DFT results

formula & symmetry & expt. & functional & volume [Å³/atom] \\
\hline
TbB4 & P4/mbm & volume 10.22 Å³/atom (diffraction) & optB88-vdW & 10.2 \\